Calculations on Pt$_{2}$SSe$_{3}$ (space group P2$_{1}$/m, no. 11) (-1.5% uniaxial deformation along [001]) with GFN1-xTB (tight binding) (remark: doubtful: it relaxed to a cell whose proportions differ from the given one's by over 8%) yield a mean atomic volume of 19.0 Å3/atom.
With PBE, we obtain for Ge5Si2C (space group P3m1) (+3% uniaxial strain along [11-20], other dimensions held) (remark: doubtful) a D(E) averaged from about 0.2 eV below to about 0.2 eV above E$_{F}$ of 0.068 states/eV per atom.
With MACE-MPA-0 (machine-learned potential), we obtain for HfNbN2 (space group P3m1) (remark: doubtful: it relaxed to a cell whose proportions differ from the given one's by over 8%) a mean atomic volume of 13.7 Å3/atom.
Calculations on Mo5Si3 (space group P63/mcm) (-2% uniaxial strain along [0001]) with PBE yield a D(E) averaged from about 0.4 eV below to about 0.4 eV above E$_{F}$ of 0.809 states/eV per atom, a total energy per atom referenced to zero strain of 6.631 meV/atom and a σ (uniaxial, tension positive) of -6.967 GPa.
With PBE+D3(BJ), we obtain for InNbS$_{2}$Se$_{2}$ (space group Pm, no. 6) a shortest Se–neighbor distance in the first coordination shell of 2.646 Å and a maximum distance from Se to its first-shell neighbors of 2.739 Å.
Calculations on CdCs$_{2}$FeN$_{6}$Si$_{6}$ (space group Fm$\bar{3}$m, no. 225) with PBE yield an orientationally averaged effective hole mass (harmonic average) of 0.893 mₑ.
With PBEsol, we obtain for scandium titanium nitride (Sc$_{3}$TiN$_{4}$) (space group Pm$\bar{3}$m, no. 221) a VRH shear modulus G of 184.2 GPa, an aggregate Young's modulus Y (VRH) of 437.6 GPa, a second-order elastic constant C$_{11}$ of 486.3 GPa, a second-order elastic constant C$_{12}$ of 107.4 GPa and a second-order elastic constant C$_{44}$ of 180.7 GPa.
Calculations on Al$_{2}$AsP (space group P$\bar{4}$m2, no. 115) (same cell size and shape as Ga$_{2}$PAs) with PBE yield a VRH shear modulus G of 44.31 GPa, an aggregate Young's modulus Y (VRH) of 110.0 GPa, a second-order elastic constant C$_{11}$ of 137.8 GPa, a second-order elastic constant C$_{12}$ of 24.52 GPa and a second-order elastic constant C$_{13}$ of 49.97 GPa.
Calculations on tantalum vanadium oxide (TaVO$_{5}$) (space group I4mm, no. 107) with PBE yield a mean atomic volume of 17.4 Å3/atom. In the lab, TaVO5 (Pnma) shows a volume of 16.19 Å³/atom (diffraction).
With rVV10, we obtain for tungsten tin rhenium sulfide (W$_{2}$SnReS$_{8}$) (space group P3m1, no. 156) a heat of formation of -0.52 eV/atom.
With HSE06, we obtain for Cd4Se3Te (space group P3m1) (+1.5% uniaxial strain along [0001]) a theoretical electronic band gap of 0.89 eV.
Calculations on inverse perovskite NSbSr$_{3}$ with PBE yield a lowest zone-center optical phonon frequency (negative if imaginary) of 73.90 cm^-1.
With SevenNet-l3i5 (machine-learned potential), we obtain for Ru$_{2}$CoNi intermetallic (space group P2/m, no. 10) a mean atomic volume of 12.6 Å3/atom.
Calculations on Sr2ZrRuO6 (space group I4/m) (+3.6% biaxial strain in the (001) plane) with PBEsol yield a D(E) averaged from about 0.2 eV below to about 0.2 eV above E$_{F}$ of 0.271 states/eV per atom, a spin polarisation in the vicinity of the Fermi level of -89.84 %, a maximum site-projected spin moment of 1.395 μ_B, a total energy per atom referenced to zero strain of 31.86 meV/atom and an average in-plane stress (tensile positive) of 10.72 GPa.
With WC, we obtain for potassium platinum silicide (K$_{2}$PtSi$_{2}$) (space group P$\bar{3}$m1, no. 164) a heat of formation of 0.06 eV/atom.
Calculations on GeHfO$_{8}$Si$_{2}$ (space group P2/m, no. 10) with MACE-MPA-0+D3(BJ) (machine-learned potential) yield a B$_{0}$ of 258 GPa.
Calculations on Ge$_{6}$Si$_{5}$Sn (space group P3m1, no. 156) with GFN1-xTB (tight binding) (remark: without LO-TO splitting) yield a highest Γ-point phonon frequency of 348 cm^-1.
Calculations on Ti$_{2}$FePt$_{3}$ intermetallic (space group R$\bar{3}$m, no. 166) with MACE-MPA-0 (machine-learned potential) yield a B$_{0}$ of 198 GPa.
With PBEsol, we obtain for iron nickel boride (FeNiB$_{2}$) (space group Amm2, no. 38) a total magnetic moment per atom of 0.28 Bohr magnetons per atom.
Calculations on ZrSiTe (space group P4/nmm) with PBE yield a heat of formation of -0.81 eV/atom.
Calculations on yttrium aluminum indium nitride (Y$_{2}$AlInN$_{4}$) (space group R3m, no. 160) with PBEsol yield a second-order elastic constant C$_{13}$ of 96.34 GPa, a second-order elastic constant C$_{33}$ of 361.4 GPa, a second-order elastic constant C$_{44}$ of 93.60 GPa, a ν$_{H}$ of 0.280, a longitudinal wave velocity of the polycrystalline aggregate of 7.001 km/s and a transverse wave speed c$_{T}$ in a polycrystalline solid of 3.868 km/s.
With SevenNet-l3i5 (machine-learned potential), we obtain for HfRe$_{2}$ intermetallic (space group P6$_{3}$/mmc, no. 194) (+1.5% biaxial (0001) strain at constant perpendicular cell length) a total energy per atom referenced to zero strain of 13.11 meV/atom and an average in-plane stress (tensile positive) of 7.749 GPa.
Calculations on NaCl-type indium monoselenide with PBE yield a second-order elastic constant C$_{44}$ of 14.48 GPa.
Calculations on vanadium tantalum oxide (VTaO$_{4}$) (space group P$\bar{4}$m2, no. 115) (under 4.5 GPa pressure) with PBEsol yield a total magnetic moment per atom of 0.33 Bohr magnetons per atom.
With r2SCAN, we obtain for PtPd3SiGe3 (space group Pm) (remark: doubtful: it includes the strain energy of another functional's geometry) a heat of formation of -0.46 eV/atom.
Calculations on InAlO3 (space group R32) (+1.5% uniaxial strain along [1-100]) with HSE06@PBE yield a theoretical lowest direct bandgap of 4.404 eV.
Calculations on barium titanium lead oxide (Ba$_{2}$TiPbO$_{6}$) (space group Amm2, no. 38) with r2SCAN yield a heat of formation of -2.65 eV/atom.
Calculations on manganese selenide (space group P6$_{3}$/mmc, no. 194) (biaxially strained by +3.6% in the (11$\bar{2}$0) plane) with PBEsol (remark: not the ground state) yield a D(E) averaged from about 0.2 eV below to about 0.2 eV above E$_{F}$ of 0.701 states/eV per atom, an average band velocity magnitude at E$_{F}$ of 3.854 10⁵ m/s, a spin polarisation in the vicinity of the Fermi level of -2.56 %, a maximum site-projected spin moment of 3.794 μ_B, a total energy per atom referenced to zero strain of 9.981 meV/atom and an average in-plane stress (tensile positive) of 2.873 GPa.
With PBEsol, we obtain for InAlN2 (space group R3m) (on the lattice of InGaN2) an electron effective mass of 0.11 mₑ.
With r2SCAN, we obtain for manganese bismuth rhodium oxide (Mn$_{2}$Bi$_{2}$Rh$_{2}$O$_{9}$) (space group Pbam, no. 55) a total magnetic moment per atom of 0.67 Bohr magnetons per atom.
Calculations on cadmium zinc oxide (CdZn$_{4}$O$_{5}$) (space group R3m, no. 160) with SevenNet-0 (machine-learned potential) yield a VRH shear modulus G of 30.55 GPa, an aggregate Young's modulus Y (VRH) of 84.46 GPa, a second-order elastic constant C$_{11}$ of 170.9 GPa, a second-order elastic constant C$_{12}$ of 92.69 GPa, a second-order elastic constant C$_{13}$ of 86.53 GPa and a second-order elastic constant C$_{33}$ of 208.0 GPa.
Calculations on PPbSbZn$_{2}$ (space group P4mm, no. 99) (under 1 GPa pressure) with r2SCAN yield an a-axis length of 4.050 Å, a cell parameter along the c axis of 7.596 Å, a density ρ of 6.539 g/cm^3, an average nearest-neighbor distance of 2.687 Å, a shortest P–neighbor distance in the first coordination shell of 2.562 Å and a maximum distance from P to its first-shell neighbors of 2.562 Å.